DFT results

crystal & symmetry & functional & remark & result & measured \\
\hline
Mn$_2$NiSn & F$\bar{4}$3m, #216 & r2SCAN & - & cell volume per atom 14.8 Å^3/atom & - \\
Mn$_4$Co$_3$Ni$_2$Al$_6$ & I4/mmm, #139 & r2SCAN & - & ρ$_{calc}$ 6.08 g/cm^3; atomisation energy per atom 4.29 eV per atom; electronic density of states at the Fermi level N(E$_F$) 0.463 per eV per atom & - \\
Cu2Ni7O9 & I4/mmm & r2SCAN & - & epitaxial strain on iron (001) at the optimal symmetry-conserving lattice match 1.6 %; minimum matching area on Fe(001) within 2% lattice mismatch 8.00 Å²; epitaxial strain on Fe(001) (best simple symmetry-preserving lattice match) 1.6 %; epitaxial strain on Fe(001) (best simple match) 1.6 % & - \\
wurtzite MnO & - & r2SCAN+U & - & max. atomic moment 4.01 μB; magnetic polarization J 0.00 T; ferromagnetic stabilization energy relative to the lowest competing magnetic order -139 meV per magnetic atom & MnO (Fm-3m): ordered moment = 5 μB (for Mn, neutron diffraction) \\
CrO & P4$_2$/mmc, #131 & r2SCAN & - & max. atomic moment 2.77 μB; magnetic polarization J 0.00 T; ferromagnetic stabilization energy relative to the lowest competing magnetic order -315 meV per magnetic atom & - \\
Lu3Zn2P3O2 & P3m1 & r2SCAN & - & epitaxial strain on silicon (111) at the optimal symmetry-conserving lattice match 0.1 %; minimum matching area on Si(111) within 2% lattice mismatch 13 Å²; epitaxial strain on Si(111) (best simple symmetry-preserving lattice match) 0.1 %; epitaxial strain on Si(111) (best simple match) 0.1 % & - \\
EuFe$_2$As$_2$ & I4/mmm, #139 & r2SCAN & - & epitaxial strain on iron (001) at the optimal symmetry-conserving lattice match 3.1 %; minimum matching area on Fe(001) within 2% lattice mismatch 131 Å²; epitaxial strain on Fe(001) (best simple match) 3.1 % & - \\
KCaBi & P4/nmm, #129 & r2SCAN & - & magnetic moment 0.00 μB per atom & - \\
SrMn$_2$As$_2$ & P$\bar{3}$m1, #164 & r2SCAN & - & max. atomic moment 4.07 μB; magnetic polarization J 0.00 T; ferromagnetic stabilization energy relative to the lowest competing magnetic order -305 meV per magnetic atom & ordered moment = 3.6 μB (trigonal CaAl2Si2-type, for Mn, neutron diffraction) \\
ordered Sr$_{0.5}$Ca$_{0.5}$F$_2$ & I4$_1$/amd, #141 & r2SCAN & - & cell volume per atom 14.8 Å^3/atom & - \\
CuCo$_3$SnSe$_5$ & P$\bar{4}$m2, #115 & r2SCAN & - & ρ$_{calc}$ 5.44 g/cm^3; energy relative to the most stable decomposition products 96 meV per atom; atomisation energy per atom 3.65 eV per atom; electronic density of states at the Fermi level N(E$_F$) 0.37 per eV per atom & - \\
Zn2NiCo2Se5 & C2221 & r2SCAN & - & cell volume per atom 21.5 Å^3/atom & - \\
Mn$_5$Ni$_2$GaSn & P3m1, #156 & r2SCAN & - & ρ$_{calc}$ 7.63 g/cm^3; energy relative to the most stable decomposition products 55 meV per atom; atomisation energy per atom 3.66 eV per atom; electronic density of states at the Fermi level N(E$_F$) 0.54 per eV per atom & - \\
Fe3AlO6 & R32 & PBE+U & - & E$_{form}$ -2.04 eV per atom & - \\
FeCrO$_3$ & R$\bar{3}$, #148 & r2SCAN+U & - & max. atomic moment 3.90 μB; magnetic polarization J 0.47 T; ferromagnetic stabilization energy relative to the lowest competing magnetic order -143 meV per magnetic atom & - \\
MnNiAl & P4/mmm, #123 & r2SCAN & - & cell volume per atom 12.4 Å^3/atom & - \\
LiNbO3-type FeGaO$_3$ & - & r2SCAN+U & - & E$_{form}$ -1.91 eV per atom & - \\
LaCoMnO$_6$ & P312, #149 & r2SCAN+U & the magnetic order is undecided & magnetic moment 0.11 μB per atom & - \\
Ra$_4$Sb$_2$O & I4mm, #107 & r2SCAN+rVV10 & - & E$_{form}$ -1.64 eV per atom & - \\
NaMn$_2$AlO$_4$ & I$\bar{4}$2m, #121 & r2SCAN & - & calculated band gap 1.74 eV & - \\
Ba$_2$ZnWO$_6$ & Fm$\bar{3}$m, #225 & r2SCAN & - & epitaxial strain on germanium (001) at the optimal symmetry-conserving lattice match 1.3 % & - \\
MnNiZn & P4/mmm, #123 & r2SCAN & - & ρ$_{calc}$ 7.74 g/cm^3; energy relative to the most stable decomposition products 35 meV per atom; atomisation energy per atom 3.32 eV per atom; electronic density of states at the Fermi level N(E$_F$) 0.46 per eV per atom & - \\
BaSrB$_2$O$_5$ & P4/nbm, #125 & HSE06 & - & calculated band gap 6.10 eV & - \\
Mn$_4$Ru$_2$TlTe$_2$ & P4/nmm, #129 & r2SCAN & - & cell volume per atom 21.0 Å^3/atom & - \\